Calculations on Ge replacing As in orthorhombic As1 Nb1 P1 Ta1 (Imm2, no. 44) (1 in 9) with DFT (PBE) yield a length of lattice vector a of 3.377 angstrom, a b of 3.438 angstrom, a lattice constant c of 11.57 angstrom, an average distance from the dopant site to its 6 nearest neighbors of 2.626 angstrom and a change in average atomic volume of 0.054 %. Calculations on tetragonal BST50 (P4mm, no. 99) with DFT (PBE) yield a length of lattice vector a of 3.961 angstrom and a lattice constant c of 8.190 angstrom. Calculations on NaBeSb (P63/mmc) (under -1.6% of biaxial strain in the (0001) plane) with DFT (PBEsol) yield a length of lattice vector a of 4.074 angstrom and a lattice constant c of 9.240 angstrom. In experiments on unstrained NaBeSb (Ni2In type, P63/mmc), a = 4.144, c = 9.32 Å (X-ray diffraction). Calculations on tetragonal calcium lanthanum silicide Ca3LaSi8 (P-4m2, no. 115) with r2SCAN meta-GGA yield a length of lattice vector a of 4.337 angstrom and a lattice constant c of 13.42 angstrom. With DFT (PBE), we obtain for rhombohedral NiPt intermetallic (R-3m, no. 166) a length of lattice vector a of 2.716 angstrom, a lattice constant c of 12.74 angstrom, a density ρ of 15.53 g/cm³, an average nearest-neighbor distance ⟨d_NN⟩ of 2.639 angstrom and a shortest interatomic contact of 2.639 angstrom. With DFT (PBE), we obtain for Fe replacing Mo (site 2 of 2) in trigonal C2 Mo1 Si1 (P3m1, no. 156) (1 in 8) a length of lattice vector a of 3.110 angstrom, a lattice constant c of 10.90 angstrom, an average distance from the dopant site to its 4 nearest neighbors of 1.906 angstrom and a change in average atomic volume of -1.653 %. Calculations on Ti replacing Nb (site 1 of 2) in orthorhombic tantalum niobium oxide TaNbO5 (Pmm2, no. 25) (1 in 4) with DFT (PBE) yield a length of lattice vector a of 3.848 angstrom, a b of 7.491 angstrom, a lattice constant c of 6.220 angstrom, an average distance from the dopant site to its 5 nearest neighbors of 1.982 angstrom and a change in average atomic volume of 0.197 %. Calculations on monoclinic tin beryllium sulfide SnBeS2 (Cm, no. 8) with PBE+D3(BJ) yield a length of lattice vector a of 10.35 angstrom, a b of 3.576 angstrom, a lattice constant c of 4.524 angstrom, a density ρ of 4.047 g/cm³, an average nearest-neighbor distance ⟨d_NN⟩ of 2.198 angstrom and a conventional-cell β of 110.0 °. Calculations on orthorhombic barium copper oxide Ba2CuO3 (Immm, no. 71) with DFT (PBEsol) yield a length of lattice vector a of 3.784 angstrom, a b of 4.097 angstrom, a lattice constant c of 12.96 angstrom, a density ρ of 6.386 g/cm³, an average nearest-neighbor distance ⟨d_NN⟩ of 2.186 angstrom and a shortest interatomic contact of 1.908 angstrom. With DFT (PBEsol), we obtain for Ni replacing Rh in O3-NaRhO2 (under +0.75% of biaxial strain in the (0001) plane, 1 in 7) a length of lattice vector a of 3.145 angstrom, a lattice constant c of 15.11 angstrom, an average distance from the dopant site to its 6 nearest neighbors of 2.090 angstrom and a change in average atomic volume of -0.107 %. Calculations on GeSnO4 (P21/c) with DFT (PBE) yield a length of lattice vector a of 5.538 angstrom, a b of 4.692 angstrom, a lattice constant c of 5.553 angstrom, a density ρ of 6.362 g/cm³, an average nearest-neighbor distance ⟨d_NN⟩ of 1.935 angstrom and a conventional-cell β of 112.5 °. With DFT (PBEsol), we obtain for LiAlO2 (P41212) a length of lattice vector a of 5.173 angstrom and a lattice constant c of 6.265 angstrom. As measured, LiAlO2 (P41212) has a = 5.159, c = 6.27 Å (gamma, tetragonal, 345 K, powder neutron diffraction). Calculations on As replacing Te in tetragonal Se1 Te2 Zn3 (I-4m2, no. 119) (1 in 10) with DFT (PBEsol) yield a length of lattice vector a of 4.170 angstrom, a lattice constant c of 17.61 angstrom, an average distance from the dopant site to its 4 nearest neighbors of 2.385 angstrom and a change in average atomic volume of -1.753 %. Calculations on Ge replacing Sb (next to 3 Al and 1 In) in rhombohedral indium aluminum antimonide InAlSb2 (R3m, no. 160) (1 in 14) with r2SCAN meta-GGA yield a length of lattice vector a of 4.462 angstrom, a lattice constant c of 22.04 angstrom, an average distance from the dopant site to its 4 nearest neighbors of 2.537 angstrom and a change in average atomic volume of -1.770 %. With DFT (PBEsol), we obtain for Bi replacing Te in tetragonal mercury zinc telluride HgZnTe2 (P-4m2, no. 115) (6.25% Bi) a length of lattice vector a of 4.419 angstrom, a lattice constant c of 6.381 angstrom, an average distance from the dopant site to its 4 nearest neighbors of 2.725 angstrom and a change in average atomic volume of 0.146 %. With rev-vdW-DF2, we obtain for trigonal Mo4 S5 Se3 (P3m1, no. 156) a length of lattice vector a of 3.217 angstrom and a lattice constant c of 25.17 angstrom. With DFT (PBEsol), we obtain for alpha-Ta5Si3 (I4/mcm) a length of lattice vector a of 6.505 angstrom and a lattice constant c of 11.82 angstrom. In experiments on it, a = 9.86, c = 5.05 Å (tetragonal). With DFT (PBEsol), we obtain for orthorhombic copper manganese platinum sulfide Cu2MnPtS4 (Fmm2, no. 42) a length of lattice vector a of 7.316 angstrom, a b of 7.529 angstrom, a lattice constant c of 10.06 angstrom, a density ρ of 6.056 g/cm³, an average nearest-neighbor distance ⟨d_NN⟩ of 2.192 angstrom and a mean interatomic distance between platinum and its 4 nearest neighbouring atoms of 2.328 angstrom. Calculations on δ-tungsten carbide with DFT (PBE) yield a length of lattice vector a of 2.922 angstrom, a lattice constant c of 2.848 angstrom, a density ρ of 15.44 g/cm³, an average nearest-neighbor distance ⟨d_NN⟩ of 2.208 angstrom and a shortest interatomic contact of 2.208 angstrom. As measured, it has a = 2.902, c = 2.831 Å (diffraction) and a density of 15.7 g/cm³ (simple hexagonal). With DFT (PBEsol), we obtain for rhombohedral gold antimonide Au5Sb (R32, no. 155) a length of lattice vector a of 5.142 angstrom, a lattice constant c of 14.21 angstrom, a density ρ of 16.94 g/cm³, an average nearest-neighbor distance ⟨d_NN⟩ of 2.901 angstrom and a mean interatomic distance between antimony and its 12 nearest neighbouring atoms of 2.953 angstrom. With DFT (PBEsol), we obtain for orthorhombic Pt3Au2Ag intermetallic (Amm2, no. 38) a length of lattice vector a of 4.762 angstrom, a b of 2.772 angstrom, a lattice constant c of 14.43 angstrom, a density ρ of 18.95 g/cm³, an average nearest-neighbor distance ⟨d_NN⟩ of 2.767 angstrom and a mean interatomic distance between platinum and its 12 nearest neighbouring atoms of 2.822 angstrom. Calculations on Si replacing P (8-fold site) in monoclinic strontium phosphide Sr3P4 (Cc, no. 9) (1 in 16) with r2SCAN meta-GGA yield a length of lattice vector a of 5.873 angstrom, a b of 17.45 angstrom, a lattice constant c of 7.782 angstrom, an average distance from the dopant site to its 2 nearest neighbors of 2.266 angstrom and a change in average atomic volume of 0.984 %. Calculations on rhombohedral CuZn intermetallic (R-3m, no. 166) with DFT (PBEsol) yield a length of lattice vector a of 2.614 angstrom and a lattice constant c of 12.51 angstrom. Calculations on Ni replacing Co (site 2 of 3) in trigonal CoFe intermetallic (P3m1, no. 156) (16.7% Ni) with DFT (PBEsol) yield a length of lattice vector a of 2.458 angstrom, a lattice constant c of 12.16 angstrom, an average distance from the dopant site to its 12 nearest neighbors of 2.463 angstrom and a change in average atomic volume of 0.297 %. With r2SCAN+D3(BJ), we obtain for triclinic S2 Se4 Sn3 (P-1, no. 2) a length of lattice vector a of 6.528 angstrom, a b of 6.528 angstrom, a lattice constant c of 7.202 angstrom, a density ρ of 5.380 g/cm³, an average nearest-neighbor distance ⟨d_NN⟩ of 2.632 angstrom and a mean interlayer spacing ⟨d⟩ of 6.157 angstrom. With r2SCAN meta-GGA, we obtain for As substituting for Se (next to 3 Bi) in a sheet of Bi3SbSe3Te3 (1 in 6) a length of lattice vector a of 4.236 angstrom, a b of 7.360 angstrom, a vertical distance between the top and bottom atoms of 7.405 angstrom, an average distance from the dopant site to its 3 nearest neighbors of 2.809 angstrom and an areal strain based on area per atom of -0.719 %. With DFT (PBE), we obtain for rhombohedral zirconium niobium carbide ZrNbC2 (R-3m, no. 166) a length of lattice vector a of 3.235 angstrom, a lattice constant c of 15.92 angstrom, a density ρ of 7.186 g/cm³, an average nearest-neighbor distance ⟨d_NN⟩ of 2.274 angstrom and a shortest interatomic contact of 2.256 angstrom. Calculations on a nanosheet of Sb2 Se2 Te1 (under +1.5% of biaxial strain in its plane) with DFT (PBE) yield a length of lattice vector a of 4.209 angstrom and a vertical distance between the top and bottom atoms of 6.892 angstrom. Calculations on PbSnSSe (R3m) with DFT (PBEsol) yield a length of lattice vector a of 4.188 angstrom, a lattice constant c of 20.52 angstrom, a density ρ of 6.983 g/cm³, an average nearest-neighbor distance ⟨d_NN⟩ of 2.925 angstrom and a shortest interatomic contact of 2.887 angstrom. With r2SCAN meta-GGA, we obtain for FeSi-type manganese monosilicide a length of lattice vector a of 4.557 angstrom. In experiments on it, a = 4.557 Å (cubic). Calculations on In replacing Mn (site 3 of 3) in monoclinic cadmium manganese telluride Cd2Mn3Te5 (Cm, no. 8) (1 in 9) with DFT (PBEsol) (remark: not the ground state) yield a length of lattice vector a of 7.828 angstrom, a b of 4.518 angstrom, a lattice constant c of 18.38 angstrom, an average distance from the dopant site to its 4 nearest neighbors of 2.887 angstrom and a change in average atomic volume of 0.793 %. With DFT (PBEsol), we obtain for rhombohedral lithium tantalum niobium oxide Li2TaNbO6 (R3, no. 146) a length of lattice vector a of 5.136 angstrom and a lattice constant c of 13.79 angstrom.